vacancy-ordered double perovskite cesium platinum iodide, (001) biaxial strain, ε = +2.4%; WC; calculated bandgap energy: 0.49 eV; vs observed: unstrained Cs2PtI6 (Fm-3m): optical gap = 1.3 eV (powder, UV-vis-NIR with integrating sphere)
Zn<sub>5</sub>Se<sub>4</sub>Te [I-4m2]; HSE06; calculated bandgap energy: 1.95 eV
Hg<sub>3</sub>S<sub>2</sub>Te [C2], (100) biaxial strain, ε<sub>∥</sub> = +3.6%, ε<sub>⊥</sub> = 0; HSE06; calculated bandgap energy: 1.40 eV
HfRuN2 [P-6m2]; rVV10; calculated bandgap energy: 0.00 eV
Sn<sub>2</sub>GeSiO<sub>8</sub> [Cmmm], (001) biaxial strain, ε = +3%; PBEsol; calculated bandgap energy: 0.77 eV
Pt3Al7 [Im-3m], on the lattice of Pt3Ga7; LDA; calculated bandgap energy: 0.00 eV
ferroelectric lithium tantalate [R3c]; HSEsol; calculated bandgap energy: 5.17 eV; vs observed: band gap = 4.64 eV (optical absorption edge)
Ge<sub>3</sub>Si<sub>3</sub>N<sub>8</sub> [Imm2], sheared by +2.25% between the [001] and [010] axes; HSE06@PBE; calculated bandgap energy: 3.21 eV
CuBe<sub>3</sub> [C2/m]; PBE; calculated bandgap energy: 0.00 eV
Al<sub>2</sub>NP [P-6m2]; rVV10; calculated bandgap energy: 0.00 eV
alpha-quartz beryllium fluoride, (0001) biaxial strain, ε<sub>∥</sub> = +1.5%, ε<sub>⊥</sub> = 0; GW (G₀W₀@PBE); calculated bandgap energy: 12.89 eV
Bi<sub>2</sub>Y [Cmcm]; LDA; calculated bandgap energy: 0.00 eV
Sn<sub>2</sub>NiAuAg<sub>4</sub> [P-4m2]; TPSS; calculated bandgap energy: 0.00 eV
Ge<sub>3</sub>Si<sub>2</sub> [R3m], (0001) biaxial strain, ε = -2.4%; GFN1-xTB (tight binding); calculated bandgap energy: 0.00 eV; vs observed: Si0.4Ge0.6 (alloy, amorphous): optical gap = 1.53 eV (film, hydrogenated (about 10 at.% H), E04 gap (absorption 10^4 cm-1), photothermal deflection spectroscopy)
Zn<sub>6</sub>Cd<sub>2</sub>S<sub>5</sub>Se<sub>3</sub> [P3m1], (11-20) biaxial strain, ε = +1.5%; HSE06@PBE; calculated bandgap energy: 1.54 eV
MoSeTe [P-6m2]; PBE0@PBE; calculated bandgap energy: 1.71 eV
hafnium germanate [P-4m2]; PBEsol; calculated bandgap energy: 0.88 eV
zinc blende gallium nitride, (110) biaxial strain, ε<sub>∥</sub> = +2.4%, ε<sub>⊥</sub> = 0; HSE06@PBE; calculated bandgap energy: 2.55 eV; vs observed: unstrained GaN (zincblende, F-43m): band gap = 3.3 eV (direct)
NaLiB2F8 [Amm2], -1% biaxial strain in the (010) plane; HSE06@PBE; calculated bandgap energy: 10.57 eV
HgS [P63mc]; HSE06; calculated bandgap energy: 0.47 eV; vs observed: HgS (α (cinnabar, hexagonal), P3121): band gap = 2.0 eV
Cu<sub>2</sub>CdMgO<sub>4</sub> [Pm], sheared by +1.2% between the [010] and [100] axes; PBEsol; calculated bandgap energy: 0.00 eV
NiAs-type rhodium monotelluride; HSE06; calculated bandgap energy: 0.00 eV
In<sub>2</sub>AuAgO<sub>4</sub> [P-6m2]; RPBE; calculated bandgap energy: 0.00 eV
PbCdAg<sub>2</sub> [F-43m]; PBE; calculated bandgap energy: 0.00 eV